Calculated properties

Crystal	Space group	Case	observed	Theory	Result
Ca₆Sc₁₅Th₂HfO₃₂	#6	-	-	r2SCAN	ΔE vs. competing phases 88 meV/atom
LiSc₆RuI₁₂ (lithium scandium ruthenium iodide)	#148	-	-	HSE06	calculated min. direct gap 1.16 eV
Co2GaSnGe	P3m1	-	-	r2SCAN	E_f 0.00 eV/atom
VSb₂I₂	#164	ion: I, by: vacancy, directions: 1	-	a search for hops corrected in HSE06 (with a learned potential, which alone relaxed some or all structures)	activation energy for iodine migration by the vacancy mechanism along the most favourable path, calculated with HSE06 1.23 eV
Ba₃GaSb₃ (barium gallium antimonide)	#64	-	-	HSE06	calculated energy gap 0.66 eV
ilmenite-type magnesium metagermanate	#148	-	MgGeO3 (Pbca): optical gap 5.68 eV (polycrystal, 295 K, diffuse reflectance)	HSE06	calculated min. direct gap 6.08 eV
HfGeO4	I41/a	-	-	r2SCAN0	calculated min. direct gap 7.74 eV; calculated band gap including spin-orbit coupling 7.56 eV; mass density 8.59 g/cm^3; ΔE vs. competing phases -24 meV/atom
Na2Ba4(O2)5	C2/m	(20-3) surface	-	r2SCAN	IP 4.30 eV
ScTaGe4	Amm2	-	-	r2SCAN	bulk modulus B0 112 GPa
Li₄Al₂SbTe₂I₃	#115	-	-	r2SCAN+rVV10	magnetic moment per atom 0.00 μ_B/atom
Tl6HgTcP8O16F16	C2/m	-	-	r2SCAN+rVV10	E_f -2.20 eV/atom
GaTaMo₂Te₃ (gallium tantalum molybdenum telluride)	#11	-	-	HSE06	calculated min. direct gap 0.32 eV
Na₃BeZn₂P₃ (sodium beryllium zinc phosphide)	#63	-	-	r2SCAN	volume per atom 18.9 Å³ per atom
CsAlAs₂Se₅	#1	-	-	r2SCAN	shear modulus μ 5 GPa; Young's modulus 13 GPa
Na2TeO4	Pbam	-	-	HSE06	magnetic moment per atom 0.00 μ_B/atom
Ga2Al8As5P5	P1	Si on P's site	-	r2SCAN, against HSE06's band edges	acceptor level above the VBM 0.23 eV; deepest defect level measured from the nearest band edge 0.23 eV; peak position of the acceptor luminescence band 2.03 eV; defect capture barrier Eb (classical) 9.17 eV
Hf4Pd7Zn4	P-43m	-	-	r2SCAN	volume per atom 16.7 Å³ per atom
BeTe	F-43m	-	density 5.09 g/cm³ (zincblende, calculated density), cohesive energy 661 kJ/mol, or 3.43 eV per atom (heats of formation)	r2SCAN	mass density 5.01 g/cm^3; atomisation energy per atom 3.50 eV/atom
PbCd₂S₃ (lead cadmium sulfide)	#31	-	-	r2SCAN+rVV10	mass density 5.59 g/cm^3; ΔE vs. competing phases 43 meV/atom; atomisation energy per atom 3.20 eV/atom
Ba₃VSe₅ (barium vanadium selenide)	#140	-	-	r2SCAN+D4	shear modulus μ 21 GPa; Young's modulus 53 GPa
KRhTe	P4/nmm	-	-	r2SCAN+rVV10	shear modulus μ 15 GPa; Young's modulus 39 GPa
HfGeTe	#129	-	volume 21.22 Å³/atom (diffraction)	PBEsol	volume per atom 20.7 Å³ per atom
strontium orthoarsenate	#166	-	-	r2SCAN+rVV10	shear modulus μ 48 GPa; Young's modulus 124 GPa
Ta₂VCdP₂S₂	#166	-	-	r2SCAN	volume per atom 17.9 Å³ per atom